Formula & Symmetry & System & Method & Remark & Mean atomic volume [Å³/atom] & observed \\
\hline
PuRh$_3$ & Pm$\bar{3}$m & (110) in-plane biaxial strain of +1% & DFT (PBEsol) & - & 15.4 & unstrained PuRh3 (Pm-3m): volume = 16.11 Å³/atom (diffraction) \\
CrIrGa & P3m1 & - & DFT (PBEsol) & doubtful & 13.3 & - \\
Hf2ZrTi3Sn3 & Amm2 & - & HISS & - & 20.3 & - \\
TiV$_2$CrN$_4$ & R3m & - & DFT (PBEsol) & - & 8.6 & - \\
SnMoS$_4$ & I4$_1$md & - & r2SCAN meta-GGA & - & 21.6 & - \\
Bi$_2$SbTe$_3$ & P$\bar{3}$m1 & - & vdW-DF3-opt1 & - & 33.3 & - \\
C$_5$H$_9$NO$_3$S & P1 & P = 4.5 GPa & PET-OMat-S+D3(BJ) (machine-learned potential) & - & 7.6 & C5H9NO3S (P1) at ambient pressure: volume = 9.70 Å³/atom (298 K, diffraction) \\
Al$_2$ZnSnN$_4$ & Pm & - & r2SCAN meta-GGA & - & 11.9 & - \\
6H-ZnS & P63mc & - & PET-OMat-S (machine-learned potential) & - & 20.2 & ZnS (8-layer polytype, P63mc): volume = 19.71 Å³/atom (diffraction) \\
Mg$_2$RuH$_6$ & Fm$\bar{3}$m & - & PET-OMat-S (machine-learned potential) & - & 8.1 & - \\
MgPSe$_3$ & R$\bar{3}$ & - & SevenNet-0+D3(BJ) (machine-learned potential) & - & 22.7 & volume = 23.91 Å³/atom (diffraction) \\
Ti$_5$Se$_4$ & I4/m & - & r2SCAN meta-GGA & - & 18.2 & - \\